DFT results

compound  symmetry  system  theory  remark  result  experiment
InAl2PAs2  Imm2  neutral antisite aluminum on the arsenic sublattice (next to 4 Al), pure-element reservoirs, 30-atom supercell  GGA-PBE  -  formation energy 3.6 eV  -
herzenbergite (tin monosulfide)  -  -  HSEsol  -  calculated widest gap near the Fermi level 1.208 eV; calculated gap between filled and empty levels 1.208 eV  band gap = 1.09 eV (orthorhombic (GeS-type, Pnma), single crystal, 300 K, optical absorption)
Pb5SeTe4  C2/m  (100) face, thickness t = 13.2 Å  GGA-PBE  -  calculated band gap 0.9 eV  -
vanadium dioxide(B)  C2/m  (001) face, thickness t = 6.2 Å  r2SCAN+D3(BJ)-ATM  -  density of states within about 0.2 eV of the Fermi level 0.277 states/eV per atom; spin polarisation near the Fermi level 100 %; largest spin moment on one atom 0.835 μB  -
TiGeO4  Cmmm  neutral vacancy on the germanium sublattice, simulation box of 24 atoms  GGA-PBEsol  -  net spin moment of the cell 4 μB; largest spin moment on one atom 0.849 μB  -
iron platinum  -  (110)-cut slab, roughly 8 Å in thickness, outermost Fe sites occupied by Co  GGA-PBEsol  -  work function 5.1 eV  -
VCr3O4Cl4  -  sheet  GGA-PBE  -  mean in-plane Young's modulus of the sheet 118.4 N/m; largest spin moment on one atom 2.443 μB; energy of mixing from CrOCl and VOCl as such sheets 4.865 meV/atom  -
In2AlGaN4  Pm  -  GGA-PBE  -  volume 14 Å³/atom  -
3C-silicon carbide  F-43m  substitutional gallium on the silicon site, 1 in every 27 substituted  PET-OMat-S (machine-learned potential)  -  substitution energy 2.3 eV  -
TiNb  Cmmm  (100) face, thickness t = 8.2 Å  GGA-PBE  -  surface energy 1.9 J/m2  -
Tl4C2TeS  R3m  -  PET-MAD-S 1.6 (machine-learned potential)  -  highest zone-centre vibration of the computed cell 470.2 cm⁻¹  -
PbSiGe2  P3m1  neutral vacancy on the germanium sublattice (next to 1 Pb and 3 Si), pure-element reservoirs, 32-atom supercell  LDA  doubtful: it includes the strain energy of another functional's geometry  formation energy 0.7 eV  -